Calculations on La$_{3}$Cs$_{3}$Si$_{2}$Br$_{4}$ in #9 with DFT (PBE) (remark: doubtful) yield an electron effective mass m* of 0.81 m_e. With revPBE, we obtain for In2Te5 in I4/m (remark: doubtful) an electron effective mass m* of 0.32 m_e. With DFT (PBEsol), we obtain for Sc$_{3}$In$_{2}$AlN$_{6}$ (scandium indium aluminum nitride) in #12 (-0.8% isotropic strain within the (001) plane) an electron effective mass m* of 0.50 m_e. With r2SCAN meta-GGA, we obtain for ZrTi3O8 in Immm (+1% biaxial strain in the (001) plane) (remark: doubtful) an electron effective mass m* of 1.08 m_e. Calculations on ScInO$_{3}$ (scandium indium oxide) in #12 with DFT (PBEsol) yield an electron effective mass m* of 0.41 m_e. With GLLB-SC, we obtain for WMoSe2Te2 in P3m1 (at 1.5 GPa) an electron effective mass m* of 0.43 m_e. Calculations on Pb2ZrTiO6 in Pmm2 (-0.5% biaxial strain in the (001) plane) with LDA+U yield an electron effective mass m* of 0.32 m_e. Calculations on K3Li3Bi2 in P-6m2 with DFT (PBEsol) (remark: doubtful: the gap is so narrow that the bands may be inverted) yield an electron effective mass m* of 0.05 m_e. Calculations on CdSn$_{2}$O$_{3}$ (cadmium tin oxide) in #12 (+2.4% strain along [010], no Poisson relaxation) with DFT (PBE) yield an electron effective mass m* of 0.44 m_e. Calculations on PbZrO3 in Amm2 (-1.6% biaxial strain in the (010) plane) with DFT (PBEsol) yield an electron effective mass m* of 0.33 m_e. When Zn3InGaO6 (R-3m) is measured, the electron mass is 0.2 m_e (Seebeck coefficient against carrier density). Calculations on Zn$_{3}$InGaO$_{6}$ (zinc indium gallium oxide) in #160 with DFT-LDA yield an electron effective mass m* of 0.16 m_e. In experiments on GaAs (phase not stated) at ambient pressure, the electron mass is 0.067 m_e (Γ minimum). Calculations on wurtzite GaAs in P63mc (at 1 GPa) with DFT (PBE) (remark: doubtful: the gap is so narrow that the bands may be inverted) yield an electron effective mass m* of 0.02 m_e.